DFT results

Task: estimate the PBEsol result for monoclinic PtPd2NiGe4 (space group Pm, monoclinic) (+3% uniaxial strain along [001]).
Answer: cell volume per atom 15.4 Å³/atom

Q: What does HISS give for monoclinic CoNi4Cu3 (space group P2/m, monoclinic) (-1% biaxial strain in the (001) plane) (remark: doubtful)?
A: The cell volume per atom is 11.8 Å³/atom.

Q: What does r2SCAN+D3(BJ) give for monoclinic TiPt3S3Te4Se (space group Cm, monoclinic)?
A: The cell volume per atom is 22.9 Å³/atom.

Q: What does PBEsol give for Co6Cu2AgAl6 (space group Fmmm)?
A: The cell volume per atom is 12.3 Å³/atom.

Q: What does MACE-MPA-0 (machine-learned potential) give for BaTiS4 (space group C2/c) (+2% biaxial strain in the (100) plane)?
A: The cell volume per atom is 28.5 Å³/atom.

Q: What does PBEsol give for AlB2-type niobium diboride?
A: The cell volume per atom is 9.1 Å³/atom.

Q: What does r²SCAN give for Cd3Zn4S3Te4 (space group R3m)?
A: The cell volume per atom is 27.2 Å³/atom.

Task: estimate the HSE12 result for Ni5GaP (space group P4/mmm) (-0.8% biaxial strain in the (100) plane).
Answer: cell volume per atom 11.1 Å³/atom

Q: What does r²SCAN give for Ni2AuIn (space group P4/mmm) (-0.75% biaxial strain in the (100) plane)?
A: The cell volume per atom is 14.3 Å³/atom.

Q: What does PBEsol give for orthorhombic Nb2CoTa5 (space group Imm2, orthorhombic)?
A: The cell volume per atom is 16.7 Å³/atom.

Task: estimate the r²SCAN result for orthorhombic Nb2Pd3Pt3 (space group Pmmm, orthorhombic).
Answer: cell volume per atom 15.4 Å³/atom

Task: estimate the r²SCAN result for bromide of Millon's base (Hg2NBr).
Answer: cell volume per atom 27.2 Å³/atom

Q: What does HSE12s give for SrPd2AsP3 (space group Imm2) (+0.8% biaxial strain in the (010) plane)?
A: The cell volume per atom is 20.4 Å³/atom.

Q: What does PBEsol give for cubic Zr12In2BiAs (space group Fm-3, cubic)?
A: The cell volume per atom is 21.4 Å³/atom.

Q: What does HISS give for orthorhombic Pd4NiCuSn2 (space group Pmmm, orthorhombic)?
A: The cell volume per atom is 15.0 Å³/atom.

Task: estimate the r²SCAN result for scheelite-type BaMoO4 (space group I41/a).
Answer: cell volume per atom 16.7 Å³/atom
In experiments on BaMoO4 (I41/a), the volume is 16.67 Å³/atom (298 K, diffraction).

Q: What does PBEsol give for tetragonal NbCr6Mo (space group P4/mmm, tetragonal)?
A: The cell volume per atom is 12.5 Å³/atom.

Task: estimate the HSE06 result for rhombohedral ordered Sn0.5Ge0.5Se0.5Te0.5 (space group R3m, rhombohedral).
Answer: cell volume per atom 27.7 Å³/atom

Q: What does PBEsol give for rhombohedral Ga2Al2B3N7 (space group R3m, rhombohedral)?
A: The cell volume per atom is 8.7 Å³/atom.

Q: What does r²SCAN give for rhombohedral ordered Sn0.5Ge0.5Sc2S4 (space group R3m, rhombohedral)?
A: The cell volume per atom is 23.4 Å³/atom.

Task: estimate the r²SCAN result for monoclinic Au4AgBi (space group C2/m, monoclinic).
Answer: cell volume per atom 19.6 Å³/atom

Task: estimate the r²SCAN result for Sm4SbSe3 (space group I4/mmm).
Answer: cell volume per atom 30.0 Å³/atom

Q: What does PET-OMat-S (machine-learned potential) give for Li2BrI (space group P4/mmm)?
A: The cell volume per atom is 24.3 Å³/atom.

Q: What does PBEsol give for alpha-NbPd3 (+3% biaxial strain in the (110) plane)?
A: The cell volume per atom is 15.6 Å³/atom.
When unstrained NbPd3 (I4/mmm) is measured, the volume is 14.90 Å³/atom (diffraction).